{"compound": "ordered Zr0.75Ti0.25As", "space_group": "P3m1", "method": "LDA", "density of states within about 0.2 eV of the Fermi energy [states/eV per atom]": 0.366}
{"compound": "Sn3Fe2La9", "space_group": "P-3m1", "method": "mBEEF", "calculated band-gap energy [eV]": 0.00}
{"compound": "β-YPS", "space_group": "C2/m", "observed": "Y2Si2O7 (γ, P21/c): bulk modulus = 112 GPa (ceramic)", "method": "PBEsol", "K_0 [GPa]": 145}
{"compound": "Cu4Pd4La3", "space_group": "Immm", "method": "PBEsol", "K_0 [GPa]": 100}
{"compound": "GaBNP", "space_group": "C2/m", "method": "vdW-DF2", "hole effective mass (harmonic mean over directions) [m₀]": 0.623}
{"compound": "In3Sc3Sb2Se4", "space_group": "P-1", "method": "PBEsol", "volume per atom [Å^3/atom]": 25.1}
{"compound": "UBi", "space_group": "Pm-3m", "observed": "UBi (Fm-3m): volume = 32.22 Å³/atom (diffraction)", "method": "SevenNet-l3i5 (machine-learned potential)", "volume per atom [Å^3/atom]": 28.1}
{"compound": "GeSeTe", "space_group": "Immm", "system": "at 3 GPa", "method": "r2SCAN+D3(BJ)-ATM", "density of states within about 0.2 eV of the Fermi energy [states/eV per atom]": 0.198}
{"compound": "Co2RhMgC", "space_group": "P4/mmm", "method": "PBEsol+SOC", "density of states within about 0.2 eV of the Fermi energy [states/eV per atom]": 0.666, "largest on-site spin moment [μB]": 0.508, "largest absolute orbital contribution to an atom's magnetic moment [μB]": 0.007}
{"compound": "Ni8W", "space_group": "I4/mmm", "method": "MEAM (force field)", "elastic stiffness coefficient c44 [GPa]": 141.6, "Voigt-Reuss-Hill Poisson ratio ν_VRH": 0.315, "isotropic aggregate V_P [km/s]": 5.854, "transverse acoustic velocity v_T in polycrystalline form [km/s]": 3.045, "Θ_D (elastic) [K]": 451.6}
{"compound": "HfAu2", "space_group": "I4/mmm", "method": "LAK", "volume per atom [Å^3/atom]": 19.1}
{"compound": "H4MnO2F2", "space_group": "C2/m", "method": "LDA+U", "largest on-site spin moment [μB]": 4.654}
{"compound": "PtSSe", "space_group": "R-3m", "system": "R-3m order with 25% unlike pairs", "method": "rev-vdW-DF2", "density of states within about 0.4 eV of the Fermi energy [states/eV per atom]": 0.179}
{"compound": "neptunium (Np)", "space_group": "P4/nmm", "observed": "band gap = 0 eV (β, metallic, no gap)", "method": "LDA (VWN)", "calculated band-gap energy [eV]": 0.00}
{"compound": "B2 IrAl", "space_group": "Pm-3m", "system": "at 8 GPa", "method": "PBEsol", "density of states within about 0.2 eV of the Fermi energy [states/eV per atom]": 0.275, "⟨v_F⟩ [10⁵ m/s]": 4.480}
{"compound": "RuKS3", "space_group": "R-3m", "method": "MACE-MPA-0 (machine-learned potential)", "remark": "without LO-TO splitting", "top zone-centre optical mode [1/cm]": 295}
{"compound": "Al3NiPt2", "space_group": "R3m", "method": "optB86b-vdW", "remark": "doubtful: it includes the strain energy of another functional's geometry", "formation energy [eV/atom]": -0.65}
{"compound": "CTe2", "space_group": "Cmce", "system": "at 4 GPa", "method": "LDA", "calculated band-gap energy [eV]": 0.00}
{"compound": "BeRbP", "space_group": "P63/mmc", "method": "r²SCAN", "theoretical density [g/cm3]": 3.094, "average nearest-neighbour interatomic distance [Å]": 2.615, "a-axis lattice constant [Å]": 3.760, "cell length c [Å]": 11.00, "mean bond length between the Rb site and its 12 nearest neighbours [Å]": 3.503}
{"compound": "Cu2Se3", "space_group": "Cmcm", "method": "r2SCAN+rVV10", "density of states within about 0.2 eV of the Fermi energy [states/eV per atom]": 0.475}
{"compound": "Mn3B4", "space_group": "Immm", "system": "+2% biaxial strain in the (010) plane", "observed": "unstrained Mn3B4 (Immm): ordered moment = 0.44 μB (powder, for Mn, Mn at 4(g) site, neutron diffraction)", "method": "r²SCAN", "density of states within about 0.2 eV of the Fermi energy [states/eV per atom]": 0.289, "near-E_F spin polarization [%]": -0.02, "largest on-site spin moment [μB]": 2.522}
{"compound": "silver aluminium oxide (AgAlO2)", "space_group": "P63/mmc", "system": "+1.2% biaxial strain in the (11-20) plane", "method": "MS0", "strong-absorption onset (α = 10 μm⁻¹) [eV]": 3.012, "reflectance (589 nm) [%]": 19.93, "index of refraction at 589 nm": 2.613, "589 nm extinction coefficient": 0.000, "index of refraction at 193 nm": 0.846, "193 nm extinction coefficient": 0.940}
{"compound": "ZnAu5Ag4", "space_group": "P2/m", "method": "PET-OMat-S (machine-learned potential)", "remark": "without LO-TO splitting", "top zone-centre optical mode [1/cm]": 166}
{"compound": "Ni2Cu4Au", "space_group": "P-1", "method": "PET-OMat-S (machine-learned potential)", "K_0 [GPa]": 159}
{"compound": "BeCdHgSe3", "space_group": "P3m1", "system": "+1% biaxial strain in the (0001) plane, other dimensions held", "method": "ωB97X", "calculated band-gap energy [eV]": 5.55}
{"compound": "chalcopyrite cadmium silicon diarsenide", "system": "-0.75% biaxial strain in the (100) plane", "method": "HSE06", "volume per atom [Å^3/atom]": 23.7}
{"compound": "BiIn3Pd2", "space_group": "Fmm2", "method": "PBEsol", "volume per atom [Å^3/atom]": 20.8}
{"compound": "Al2ZnNi5", "space_group": "Cmmm", "method": "r²SCAN", "reflectance (589 nm) [%]": 63.73, "index of refraction at 589 nm": 2.217, "589 nm extinction coefficient": 3.755, "index of refraction at 193 nm": 1.737, "193 nm extinction coefficient": 1.922}
{"compound": "Pd2UGe2", "space_group": "I4/mmm", "method": "r²SCAN", "volume per atom [Å^3/atom]": 18.5}
{"compound": "MoTa2W6Nb3", "space_group": "Immm", "system": "at 4.5 GPa", "method": "r²SCAN", "longest Nb bond length in the first coordination shell [Å]": 3.220, "relative change in volume ΔV/V_0 [%]": -1.664}
{"compound": "MoTaS2Se2", "system": "sheet", "method": "MVS", "calculated band-gap energy [eV]": 0.00}
{"compound": "Sn4RhIr", "space_group": "P4/mmm", "method": "PBEsol", "calculated band-gap energy [eV]": 0.00}